Relaxed structures from a DFT study of Ti on Zr's site in ZrO2 (P42/nmc)

They can include metastable forms and reference structures, such as a clean host or a free molecule. Learned potentials proposed many of the starting structures, and made any amorphous part.

A periodic cell (40 O, 1 Ti and 19 Zr atoms, charge -3, atomic moments summing to 1 μB), relaxed in r2SCAN with forces of up to 0.22 eV/Å left:
60
Lattice="3.6008 7.2017 -5.2272 3.6008 7.2017 5.2272 7.2017 -3.6008 -5.2272" pbc="T T T"
O 9.828 2.329 -8.434
O 8.134 4.42 -7.662
Zr 6.31 4.513 -6.496
Zr 9.897 4.772 -6.454
O 9.612 2.778 -5.811
O 13.77 9.838 -5.793
O 6.418 2.719 -5.53
O 6.181 6.307 -5.515
O 9.7 6.535 -5.354
O 8.032 0.838 -4.978
O 4.553 4.39 -4.976
O 8.039 4.634 -4.993
O 11.81 8.128 -5.045
O 7.722 8.171 -4.629
Zr 8.139 2.72 -4.073
Zr 4.443 6.32 -4.057
Zr 11.696 6.294 -3.968
Zr 8.034 10.084 -3.989
Zr 8.129 -0.926 -3.802
Zr 4.486 2.664 -3.761
Zr 8.042 6.364 -3.753
Zr 11.515 9.843 -3.841
O 9.963 3.061 -3.223
O 6.413 2.754 -2.863
O 6.155 6.132 -2.883
O 9.934 6.247 -2.857
O 6.253 -0.763 -2.794
O 2.614 2.754 -2.811
O 6.356 9.833 -2.767
O 9.737 9.881 -2.818
O 8.323 1.114 -2.48
O 4.27 7.928 -2.53
O 11.545 8.102 -2.395
O 8.081 11.815 -2.409
O 4.47 4.34 -2.286
O 8.091 4.595 -2.326
O 4.557 1.199 -2.03
O 7.987 7.805 -2.025
Zr 6.55 0.955 -1.409
Zr 9.957 4.431 -1.447
Zr 2.584 4.563 -1.419
Ti 6.032 8.139 -1.395
Zr 6.275 4.574 -1.336
Zr 2.749 0.988 -1.175
Zr 9.781 8.02 -1.179
Zr 6.349 11.415 -1.191
O 6.206 2.663 -0.185
O 2.701 2.841 -0.193
O 9.867 6.155 -0.23
O 6.395 6.367 -0.184
O 6.469 9.694 -0.068
O 0.961 0.97 0.217
O 8.092 4.342 0.201
O 4.489 4.671 0.223
O 4.344 8.102 0.182
O 8.499 8.06 0.614
Zr 8.139 6.146 1.196
Zr 4.691 6.4 1.355
O 6.46 6.353 2.416
O 4.617 8.112 2.823

A periodic cell (40 O, 1 Ti and 19 Zr atoms, charge -3, atomic moments summing to 2.4 μB), relaxed in r2SCAN with forces of up to 0.14 eV/Å left:
60
Lattice="3.6008 7.2017 -5.2272 3.6008 7.2017 5.2272 7.2017 -3.6008 -5.2272" pbc="T T T"
O 9.832 2.354 -8.414
O 8.115 4.417 -7.661
Zr 6.309 4.514 -6.49
Zr 9.881 4.754 -6.453
O 9.589 2.78 -5.805
O 13.801 9.84 -5.785
O 6.407 2.725 -5.523
O 6.196 6.3 -5.483
O 9.726 6.541 -5.381
O 11.809 8.147 -5.066
O 8.043 0.858 -4.973
O 4.544 4.392 -4.971
O 8.047 4.633 -4.987
O 7.755 8.178 -4.653
Zr 8.139 2.729 -4.053
Zr 4.443 6.322 -4.035
Zr 11.697 6.294 -3.975
Zr 8.012 10.089 -3.976
Zr 8.109 -0.916 -3.866
Zr 4.468 2.657 -3.781
Zr 8.066 6.372 -3.765
Zr 11.519 9.834 -3.838
O 9.96 3.017 -3.198
O 6.393 2.74 -2.87
O 6.175 6.176 -2.852
O 9.927 6.211 -2.857
O 6.269 -0.749 -2.782
O 2.626 2.775 -2.817
O 6.311 9.868 -2.78
O 9.732 9.87 -2.821
O 4.248 7.994 -2.536
O 8.277 1.067 -2.443
O 11.556 8.101 -2.396
O 8.095 11.812 -2.401
O 4.483 4.379 -2.305
O 8.073 4.566 -2.34
O 8.042 7.817 -2.071
O 4.543 1.214 -2.045
Zr 6.499 1.002 -1.403
Zr 9.937 4.428 -1.434
Zr 2.603 4.559 -1.409
Ti 6.08 8.014 -1.421
Zr 6.27 4.562 -1.329
Zr 2.737 0.963 -1.187
Zr 9.805 8.034 -1.191
Zr 6.358 11.444 -1.187
O 6.2 2.696 -0.185
O 2.684 2.826 -0.204
O 9.903 6.166 -0.219
O 6.435 6.298 -0.139
O 6.429 9.708 -0.097
O 0.972 0.956 0.214
O 8.17 4.324 0.196
O 4.437 4.677 0.223
O 4.316 8.086 0.179
O 8.472 8.052 0.593
Zr 8.152 6.125 1.212
Zr 4.692 6.403 1.37
O 6.47 6.389 2.443
O 4.61 8.112 2.825

A periodic cell (40 O, 1 Ti and 19 Zr atoms, charge -3, net moment 1 μB), relaxed in HSE06 with forces of up to 0.11 eV/Å left:
60
Lattice="3.6008 7.2017 -5.2272 3.6008 7.2017 5.2272 7.2017 -3.6008 -5.2272" pbc="T T T"
O 9.836 2.324 -8.429
O 8.142 4.427 -7.645
Zr 6.316 4.513 -6.493
Zr 9.912 4.764 -6.461
O 9.625 2.771 -5.8
O 13.763 9.847 -5.781
O 6.426 2.713 -5.546
O 6.176 6.312 -5.526
O 9.695 6.523 -5.373
O 8.034 0.829 -4.962
O 4.567 4.399 -4.955
O 8.03 4.623 -4.972
O 11.79 8.124 -5.041
O 7.733 8.167 -4.641
Zr 8.136 2.714 -4.068
Zr 4.452 6.332 -4.06
Zr 11.704 6.295 -3.976
Zr 8.041 10.071 -3.986
Zr 8.126 -0.925 -3.795
Zr 4.474 2.673 -3.757
Zr 8.056 6.36 -3.752
Zr 11.534 9.851 -3.841
O 9.961 3.036 -3.208
O 6.401 2.753 -2.884
O 6.163 6.128 -2.895
O 9.95 6.221 -2.876
O 6.26 -0.765 -2.807
O 2.604 2.757 -2.813
O 6.344 9.872 -2.784
O 9.755 9.902 -2.844
O 8.298 1.113 -2.458
O 4.264 7.928 -2.539
O 11.543 8.111 -2.382
O 8.084 11.804 -2.381
O 4.47 4.334 -2.266
O 8.093 4.592 -2.313
O 8.019 7.816 -2.066
O 4.548 1.189 -2.044
Zr 9.962 4.434 -1.452
Zr 6.53 0.958 -1.406
Zr 2.584 4.559 -1.417
Ti 6.042 8.146 -1.385
Zr 6.278 4.566 -1.334
Zr 2.748 0.991 -1.173
Zr 9.786 8.02 -1.177
Zr 6.342 11.44 -1.193
O 6.213 2.666 -0.207
O 2.718 2.838 -0.207
O 9.847 6.161 -0.247
O 6.389 6.343 -0.191
O 6.457 9.744 -0.063
O 0.964 0.984 0.221
O 8.092 4.349 0.224
O 4.341 8.101 0.201
O 4.493 4.655 0.252
O 8.455 8.07 0.589
Zr 8.129 6.154 1.191
Zr 4.682 6.385 1.365
O 6.452 6.34 2.398
O 4.62 8.089 2.835

A periodic cell (40 O, 1 Ti and 19 Zr atoms, charge -3, net moment 3 μB), relaxed in HSE06 with forces of up to 0.11 eV/Å left:
60
Lattice="3.6008 7.2017 -5.2272 3.6008 7.2017 5.2272 7.2017 -3.6008 -5.2272" pbc="T T T"
O 9.85 2.345 -8.405
O 8.147 4.44 -7.635
Zr 6.322 4.517 -6.483
Zr 9.909 4.744 -6.449
O 9.592 2.773 -5.799
O 13.804 9.847 -5.765
O 6.415 2.711 -5.545
O 6.191 6.309 -5.503
O 9.675 6.529 -5.389
O 8.027 4.616 -4.959
O 11.78 8.166 -5.048
O 8.04 0.851 -4.95
O 4.573 4.403 -4.939
O 7.752 8.183 -4.674
Zr 8.133 2.728 -4.049
Zr 4.46 6.332 -4.037
Zr 11.7 6.292 -4.025
Zr 8.006 10.069 -3.964
Zr 8.114 -0.931 -3.878
Zr 4.444 2.662 -3.778
Zr 8.081 6.376 -3.767
Zr 11.543 9.852 -3.833
O 9.949 2.988 -3.178
O 6.379 2.735 -2.893
O 6.178 6.169 -2.865
O 9.95 6.156 -2.883
O 9.758 9.942 -2.854
O 6.291 -0.741 -2.803
O 2.607 2.765 -2.823
O 6.292 9.915 -2.795
O 4.263 8.02 -2.54
O 8.255 1.077 -2.408
O 11.541 8.122 -2.375
O 8.093 11.808 -2.361
O 4.474 4.353 -2.271
O 8.075 4.564 -2.313
O 4.536 1.192 -2.071
O 8.101 7.837 -2.144
Zr 9.949 4.435 -1.45
Zr 6.483 0.997 -1.399
Zr 2.594 4.557 -1.405
Ti 6.13 8.008 -1.409
Zr 6.267 4.552 -1.338
Zr 2.738 0.967 -1.191
Zr 9.818 8.039 -1.182
Zr 6.348 11.486 -1.194
O 6.206 2.711 -0.213
O 2.676 2.819 -0.22
O 9.896 6.181 -0.238
O 6.41 6.248 -0.134
O 6.415 9.779 -0.101
O 0.971 0.966 0.213
O 8.197 4.336 0.234
O 4.315 8.065 0.198
O 4.413 4.649 0.267
O 8.397 8.057 0.55
Zr 8.15 6.14 1.215
Zr 4.683 6.384 1.385
O 6.467 6.346 2.425
O 4.619 8.056 2.842

A periodic cell (40 O, 1 Ti and 19 Zr atoms, charge -3, net moment 1 μB), relaxed in HSE06:
60
Lattice="3.6008 7.2017 -5.2272 3.6008 7.2017 5.2272 7.2017 -3.6008 -5.2272" pbc="T T T"
O 9.845 2.317 -8.416
O 8.159 4.44 -7.635
Zr 6.327 4.516 -6.486
Zr 9.922 4.755 -6.459
O 9.599 2.776 -5.805
O 13.777 9.837 -5.772
O 6.42 2.709 -5.551
O 6.193 6.317 -5.507
O 9.689 6.523 -5.382
O 8.02 4.623 -4.962
O 11.77 8.144 -5.036
O 8.044 0.848 -4.949
O 4.588 4.404 -4.94
O 7.763 8.178 -4.67
Zr 8.135 2.731 -4.056
Zr 4.459 6.324 -4.048
Zr 11.702 6.294 -4.021
Zr 8.024 10.06 -3.965
Zr 8.115 -0.932 -3.866
Zr 4.454 2.667 -3.769
Zr 8.066 6.374 -3.76
Zr 11.554 9.857 -3.835
O 9.949 3.006 -3.188
O 6.388 2.73 -2.892
O 6.172 6.177 -2.867
O 9.949 6.174 -2.888
O 9.766 9.956 -2.858
O 6.285 -0.746 -2.81
O 2.597 2.753 -2.818
O 6.31 9.891 -2.799
O 4.25 7.961 -2.558
O 8.275 1.093 -2.424
O 11.534 8.122 -2.375
O 8.083 11.809 -2.359
O 4.476 4.344 -2.265
O 8.077 4.57 -2.315
O 4.539 1.185 -2.064
O 8.072 7.851 -2.116
Zr 6.503 0.981 -1.403
Zr 9.953 4.436 -1.446
Zr 2.587 4.558 -1.404
Ti 6.066 8.094 -1.397
Zr 6.272 4.56 -1.334
Zr 2.737 0.976 -1.188
Zr 9.806 8.038 -1.178
Zr 6.338 11.467 -1.199
O 6.215 2.704 -0.217
O 2.673 2.816 -0.212
O 9.89 6.183 -0.242
O 6.397 6.283 -0.161
O 6.449 9.771 -0.071
O 0.953 0.965 0.208
O 8.18 4.348 0.23
O 4.33 8.067 0.21
O 4.418 4.646 0.265
O 8.421 8.061 0.57
Zr 8.147 6.151 1.21
Zr 4.68 6.372 1.387
O 6.465 6.328 2.417
O 4.621 8.051 2.84

A periodic cell (40 O, 1 Ti and 19 Zr atoms, charge -3, net moment 3 μB), relaxed in DD-RSH-CAM with forces of up to 0.11 eV/Å left:
60
Lattice="3.6008 7.2017 -5.2272 3.6008 7.2017 5.2272 7.2017 -3.6008 -5.2272" pbc="T T T"
O 9.883 2.362 -8.363
O 8.202 4.461 -7.596
Zr 6.347 4.527 -6.499
Zr 9.95 4.696 -6.463
O 9.597 2.763 -5.774
O 13.741 9.853 -5.716
O 6.411 2.705 -5.577
O 6.199 6.335 -5.516
O 9.69 6.486 -5.444
O 11.723 8.187 -5.033
O 8.049 0.861 -4.927
O 4.606 4.434 -4.893
O 7.993 4.606 -4.932
O 7.811 8.179 -4.735
Zr 11.685 6.297 -4.064
Zr 8.111 2.736 -4.033
Zr 4.49 6.328 -4.025
Zr 8.126 -0.932 -3.898
Zr 8.028 10.021 -3.926
Zr 4.421 2.677 -3.792
Zr 8.091 6.369 -3.798
Zr 11.605 9.873 -3.845
O 9.918 2.952 -3.146
O 6.352 2.68 -2.919
O 9.929 6.104 -2.91
O 6.214 6.187 -2.874
O 9.814 10.088 -2.915
O 6.316 -0.746 -2.834
O 2.605 2.752 -2.822
O 6.288 9.934 -2.822
O 4.308 8.045 -2.514
O 8.221 1.039 -2.366
O 11.537 8.156 -2.357
O 8.059 4.527 -2.295
O 8.072 11.812 -2.298
O 4.479 4.346 -2.236
O 8.176 7.953 -2.24
O 4.503 1.122 -2.13
Zr 6.435 1.006 -1.397
Zr 9.945 4.437 -1.444
Zr 2.594 4.549 -1.384
Ti 6.198 8.042 -1.379
Zr 6.272 4.554 -1.32
Zr 2.721 0.98 -1.204
Zr 9.837 8.045 -1.175
Zr 6.334 11.538 -1.209
O 6.199 2.723 -0.255
O 9.893 6.202 -0.264
O 2.635 2.787 -0.224
O 6.377 6.226 -0.141
O 6.428 9.85 -0.114
O 0.93 0.951 0.226
O 4.321 8.029 0.22
O 8.198 4.375 0.265
O 4.365 4.61 0.318
O 8.347 8.062 0.504
Zr 8.151 6.171 1.243
Zr 4.651 6.349 1.393
O 6.45 6.251 2.398
O 4.615 7.978 2.876

A periodic cell (40 O and 20 Zr atoms), relaxed in DD-RSH-CAM with forces of up to 0.13 eV/Å left:
60
Lattice="3.6008 7.2017 -5.2272 3.6008 7.2017 5.2272 7.2017 -3.6008 -5.2272" pbc="T T T"
O 9.892 2.708 -8.139
O 8.089 4.496 -7.549
Zr 6.277 4.509 -6.556
Zr 9.883 4.508 -6.524
O 6.297 2.72 -5.534
O 9.884 2.698 -5.522
O 6.275 6.301 -5.537
O 9.901 6.316 -5.533
O 13.492 9.92 -5.526
O 8.073 0.905 -4.933
O 4.469 4.504 -4.934
O 8.109 4.515 -4.937
O 8.077 8.101 -4.946
O 11.698 8.118 -4.933
Zr 8.078 -0.894 -3.915
Zr 4.487 2.709 -3.922
Zr 8.085 2.711 -3.941
Zr 4.483 6.31 -3.937
Zr 8.086 6.311 -3.913
Zr 11.687 6.308 -3.941
Zr 8.085 9.907 -3.936
Zr 11.686 9.912 -3.915
O 6.273 -0.888 -2.917
O 2.678 2.719 -2.922
O 6.291 2.704 -2.922
O 9.875 2.707 -2.912
O 6.277 6.323 -2.924
O 9.896 6.304 -2.917
O 6.289 9.89 -2.924
O 9.878 9.915 -2.917
O 4.477 0.914 -2.333
O 8.088 0.885 -2.318
O 4.492 4.5 -2.32
O 8.083 4.527 -2.32
O 4.474 8.125 -2.326
O 8.094 8.096 -2.337
O 11.684 8.128 -2.318
O 8.075 11.718 -2.322
Zr 2.68 0.905 -1.306
Zr 6.28 0.904 -1.324
Zr 2.688 4.506 -1.326
Zr 6.288 4.509 -1.301
Zr 9.889 4.514 -1.323
Zr 6.287 8.116 -1.33
Zr 9.886 8.111 -1.301
Zr 6.279 11.718 -1.304
O 2.699 2.715 -0.312
O 6.274 2.698 -0.308
O 6.3 6.322 -0.309
O 9.882 6.302 -0.304
O 6.274 9.905 -0.308
O 0.896 0.914 0.285
O 4.506 4.515 0.293
O 8.065 4.506 0.294
O 4.47 8.106 0.289
O 8.099 8.119 0.278
Zr 4.476 6.31 1.307
Zr 8.078 6.315 1.287
O 6.288 6.299 2.305
O 4.489 8.093 2.901

A periodic cell (40 O, 1 Ti and 19 Zr atoms, charge -3, net moment 1 μB), relaxed in HSE06 with forces of up to 0.16 eV/Å left:
60
Lattice="3.6008 7.2017 -5.2272 3.6008 7.2017 5.2272 7.2017 -3.6008 -5.2272" pbc="T T T"
O 9.851 2.315 -8.404
O 8.172 4.434 -7.632
Zr 6.332 4.522 -6.501
Zr 9.926 4.756 -6.466
O 9.645 2.774 -5.783
O 13.736 9.847 -5.746
O 6.426 2.708 -5.559
O 6.18 6.321 -5.516
O 9.688 6.513 -5.39
O 8.046 0.84 -4.953
O 8.021 4.617 -4.966
O 11.76 8.122 -5.028
O 4.579 4.402 -4.934
O 7.767 8.166 -4.689
Zr 8.135 2.723 -4.055
Zr 4.46 6.341 -4.057
Zr 11.712 6.294 -3.982
Zr 8.038 10.042 -3.963
Zr 11.57 9.856 -3.852
Zr 8.126 -0.924 -3.799
Zr 4.461 2.671 -3.761
Zr 8.06 6.363 -3.768
O 9.953 3 -3.177
O 6.389 2.732 -2.904
O 6.169 6.163 -2.874
O 9.949 6.166 -2.897
O 9.789 9.969 -2.867
O 6.265 -0.746 -2.83
O 2.599 2.748 -2.803
O 6.336 9.897 -2.787
O 4.261 7.947 -2.559
O 8.277 1.104 -2.43
O 11.534 8.104 -2.375
O 8.081 4.573 -2.311
O 8.082 11.81 -2.342
O 4.472 4.321 -2.242
O 8.075 7.877 -2.151
O 4.536 1.162 -2.083
Zr 9.96 4.438 -1.452
Zr 6.501 0.963 -1.406
Zr 2.584 4.559 -1.394
Ti 6.079 8.104 -1.392
Zr 6.275 4.553 -1.321
Zr 2.745 0.993 -1.179
Zr 9.802 8.035 -1.173
Zr 6.343 11.476 -1.196
O 9.844 6.181 -0.262
O 6.216 2.677 -0.228
O 2.706 2.824 -0.203
O 6.387 6.314 -0.184
O 6.419 9.789 -0.063
O 0.942 0.984 0.207
O 8.116 4.359 0.233
O 4.342 8.097 0.218
O 4.47 4.634 0.283
O 8.382 8.078 0.536
Zr 8.133 6.167 1.202
Zr 4.669 6.377 1.371
O 6.45 6.303 2.4
O 4.624 8.059 2.842

A periodic cell (40 O, 1 Ti and 19 Zr atoms, charge -3, net moment 1 μB), relaxed in DD-RSH-CAM with forces of up to 0.11 eV/Å left:
60
Lattice="3.6008 7.2017 -5.2272 3.6008 7.2017 5.2272 7.2017 -3.6008 -5.2272" pbc="T T T"
O 9.847 2.318 -8.411
O 8.159 4.437 -7.619
Zr 6.324 4.518 -6.495
Zr 9.919 4.741 -6.468
O 9.638 2.767 -5.786
O 13.752 9.857 -5.753
O 6.431 2.71 -5.565
O 6.177 6.318 -5.528
O 9.691 6.505 -5.406
O 8.023 4.616 -4.956
O 11.755 8.123 -5.02
O 8.044 0.839 -4.941
O 4.579 4.411 -4.928
O 7.757 8.164 -4.681
Zr 8.131 2.721 -4.055
Zr 4.46 6.346 -4.048
Zr 11.713 6.294 -3.975
Zr 8.03 10.047 -3.966
Zr 8.119 -0.924 -3.803
Zr 4.455 2.679 -3.768
Zr 8.068 6.363 -3.765
Zr 11.559 9.852 -3.848
O 9.953 3.001 -3.182
O 6.385 2.739 -2.912
O 6.174 6.137 -2.892
O 9.961 6.165 -2.908
O 9.781 9.956 -2.878
O 6.254 -0.753 -2.837
O 2.6 2.752 -2.814
O 6.327 9.92 -2.798
O 4.257 7.953 -2.543
O 8.265 1.114 -2.416
O 11.54 8.106 -2.364
O 8.089 4.582 -2.298
O 8.086 11.807 -2.338
O 4.472 4.32 -2.238
O 8.103 7.847 -2.156
O 4.531 1.177 -2.078
Zr 9.961 4.44 -1.457
Zr 6.487 0.966 -1.406
Zr 2.589 4.557 -1.405
Ti 6.113 8.083 -1.385
Zr 6.279 4.554 -1.323
Zr 2.743 0.99 -1.172
Zr 9.802 8.035 -1.175
Zr 6.345 11.49 -1.198
O 9.844 6.178 -0.267
O 6.215 2.677 -0.238
O 2.712 2.828 -0.217
O 6.385 6.286 -0.175
O 6.412 9.813 -0.074
O 0.96 0.985 0.223
O 8.117 4.349 0.249
O 4.343 8.106 0.225
O 4.471 4.635 0.294
O 8.388 8.078 0.54
Zr 8.127 6.161 1.194
Zr 4.671 6.382 1.369
O 6.449 6.316 2.391
O 4.623 8.062 2.85
